Simulation summary

compound, space group, case, theory, remark, result, experiment
In2Ga2Te3Se3, #8, -, PBEsol+D3, doubtful: the gap is so narrow that the bands may be inverted, conduction-band effective mass 0.09 m0, -
A15 V3Au, -, uniaxial strain ∥ [001]: +1%, DFT-LDA, -, D(E) averaged from about 0.2 eV below to about 0.2 eV above E_F 1.763 states/eV per atom; E_strained − E_unstrained 1.332 meV atom⁻¹; uniaxial stress σ (positive in tension) 3.108 GPa, -
AuCuFe2O4, #187, -, GGA-PBEsol, doubtful: it relaxed to a cell whose proportions differ from the given one's by over 8%, D(E) averaged from about 0.2 eV below to about 0.2 eV above E_F 0.865 states/eV per atom; DOS spin polarization near E_F -90.68 %; max. atomic spin moment m_s 1.013 Bohr magnetons, -
MoPtGe, #62, -, PET-OMat-S (machine-learned potential), -, Hill shear modulus 47.16 GPa; Young's modulus (Voigt–Reuss–Hill average) 131.1 GPa; Poisson's ratio ν_H in the Hill approximation 0.390; v_L (polycrystal) 4.492 km s⁻¹; polycrystalline transverse sound velocity 1.907 km s⁻¹; elastic Debye temperature θ_D 257.3 K, -
NbF4, #139, -, HISS+SOC, -, calculated E_gap 0.0 eV, -
Au7Cu2In2, #71, "(001) biaxial strain, ε = -1.5%", PET-OMAD-S (machine-learned potential), -, volume 17 Å^3/atom, -
Ag2Cu5, #139, -, r²SCAN, -, D(E) averaged from about 0.2 eV below to about 0.2 eV above E_F 0.283 states/eV per atom, -
FeCo5Pd, #160, -, r²SCAN, -, total magnetic moment per atom 1.7 μ_B/atom, -
Au8In2Bi, #2, "(100) biaxial strain, ε = +1.6%", HSE, -, D(E) averaged from about 0.4 eV below to about 0.4 eV above E_F 0.255 states/eV per atom, -
ZrMn6AlIn3Sn2, #187, "AFM, alternating (10-11) planes", GGA-PBEsol, -, total magnetic moment per atom 0.0 μ_B/atom, -
Rb2ZnPo2, #72, -, PET-MAD-S 1.6 (machine-learned potential), -, frequency of the lowest Γ-point optical mode (negative values denote imaginary frequencies) 38.77 cm^-1, -
KAg2PSe4, #23, -, MGGAC, -, calculated E_gap 1.0 eV, -
MgAl2Te4, #97, at 4 GPa, MS2, doubtful: the gap is so narrow that the bands may be crossed or inverted, calculated minimum direct energy gap 0.271 eV, -
Pt5Ga3, Pbam, -, HSE, -, volume 15 Å^3/atom, Pt5Ga3 (Cmmm): volume = 14.74 Å³/atom (diffraction)
Pb3SSe2, #12, Immm site ordering, HSE, -, volume 28 Å^3/atom, -
ZrTiSe4, #10, uniaxial strain ∥ [010]: -1%, rVV10, -, volume 24 Å^3/atom, unstrained ZrTiSe4 (P2/m): volume = 23.13 Å³/atom (diffraction)
ZrAgIn, #189, -, r²SCAN, -, bulk elastic modulus 108 GPa, -
K2NiCl5, #107, -, r²SCAN, -, Hill shear modulus 6.07 GPa; Young's modulus (Voigt–Reuss–Hill average) 16.20 GPa; C11 26.05 GPa; C12 11.55 GPa; C13 13.08 GPa; C33 20.41 GPa, -
Mn2Fe5Al, #139, -, GGA-PBEsol, -, formation energy per atom -0.1 eV/atom, -
C6H6N2O2Se, #2, -, r²SCAN+rVV10, -, hole effective mass (harmonic mean over directions) 2.778 m0, -
delafossite PtCoO2, -, uniaxial strain ∥ [0001]: -1.5%, r²SCAN, -, D(E) averaged from about 0.2 eV below to about 0.2 eV above E_F 0.105 states/eV per atom; E_strained − E_unstrained 4.682 meV atom⁻¹; uniaxial stress σ (positive in tension) -9.562 GPa, -
Na6AsPS8, #6, uniaxial strain ∥ [001]: -1%, r²SCAN, doubtful, conduction-band effective mass 2.06 m0, -
Ag2GeSiTe4, #42, -, PBEsol+D3(BJ), doubtful: it includes the strain energy of another functional's geometry, formation energy per atom 0.1 eV/atom, -
MnGa2Al6, #189, "ordering with P-62m symmetry, 67% of pairs unlike", r²SCAN, not the ground state; doubtful, volume 15 Å^3/atom, -
Hf3ZrPd4Ge4, #6, "(001) biaxial strain, ε = -0.5%", r²SCAN, -, unit-cell edge length a 6.631 angstrom; unit-cell edge length b 3.920 angstrom; lattice parameter c 7.733 angstrom; density 11.09 g cm⁻³; mean distance to the closest neighbouring atom 2.604 angstrom; smallest first-neighbour distance of hafnium 2.743 angstrom, -
monoclinic Ga2S3, Cc, "+3.6% biaxial strain in the (001) plane, other dimensions held", GGA-PBEsol, -, conduction-band effective mass 0.25 m0, -
Hf2ZnNi3Al2, #156, -, MACE-MPA-0 (machine-learned potential), -, volume 15 Å^3/atom, -
gamma-TiAl, P4/mmm, "+2.25% uniaxial strain along [110], other dimensions held", DFT-LDA, without LO-TO splitting, ω_max(Γ) 310 cm^-1, -
IrCo2Cu2Al, #44, at 12 GPa, r²SCAN, -, calculated E_gap 0.0 eV, -
Mo3Mn5, #123, -, PET-OMat-S (machine-learned potential), -, bulk elastic modulus 167 GPa, -
Ti3AuIn2, P4/mmm, -, MACE-MPA-0 (machine-learned potential), -, C44 73.02 GPa; Poisson's ratio ν_H in the Hill approximation 0.301; v_L (polycrystal) 4.360 km s⁻¹; polycrystalline transverse sound velocity 2.327 km s⁻¹; elastic Debye temperature θ_D 292.9 K, -
KCN5O2, #9, "(001) biaxial strain, ε = -1.5%", GGA-PBEsol, -, E_strained − E_unstrained 0.750 meV atom⁻¹; mean biaxial stress (tension positive) -0.363 GPa, -